- orthorhombic magnesium silicon nitride, Re(Mg), 12.5% Re-doped: r2SCAN+D3(BJ)-ATM (remark: doubtful: differences from other cells or methods may come from unequal k-meshes, smearings or other settings) largest spin moment on one atom 0.454 μB
- orthorhombic C4NbZr3 [#65], neutral H(i), pure-element reservoirs, 32-atom supercell: r2SCAN+SOC formation energy 1.10 eV
- monoclinic FeGaPt3 [#15], (0 0 1) face, 8.7 Å thin film: PBEsol+DMFT largest lasting moment of a d shell in the paramagnet 2.933 μB, largest instantaneous moment of a d shell 3.054 μB
- tetragonal AsS3Sc4 [#139], (1 0 0) face, 13.1 Å thin film: WC (remark: doubtful: it includes the strain energy of another functional's geometry) surface energy 0.74 J/m2
- tetragonal Ag2PdSc3 [#123], neutral Va(Pd), supercell of 24 atoms: r²SCAN density of states within about 0.4 eV of the Fermi level 0.841 states/eV per atom
- MoSSe3W, Nb(W) in a sheet, 1-in-6 replacement: PET-OMat-S (machine-learned potential) substitution energy -1.00 eV
- beta-beryllium nitride, (10-10) face, 4.9 Å thin film: HSE calculated band gap 3.93 eV [expt.: Be3N2 (Ia-3): band gap = 3.8 eV (film, ellipsometry)]
- V2FePt6 [P-62m], (10-10) surface, 19.1 Å film: r2SCAN+rVV10 (remark: not the ground state; doubtful: it includes the strain energy of another functional's geometry) surface energy 2.53 J/m2
- monoclinic Mo5S7SeTe2 [#8], two-dimensional (2D) nanosheet, 1L: SevenNet-l3i5+D3(BJ) (machine-learned potential) formation energy -0.71 eV/atom
- orthorhombic ordered Al0.5In1.5O3 [#44]: r2SCAN+D3(BJ) (remark: doubtful: it includes the strain energy of another functional's geometry) formation energy -1.99 eV/atom
- monoclinic ZrTe2 (zirconium ditelluride) [#12]: HSE density of states within about 0.2 eV of the Fermi level 0.244 states/eV per atom
- orthorhombic C5Hf3NbV [#44]: PET-MAD-S 1.6 (machine-learned potential) bulk modulus 245 GPa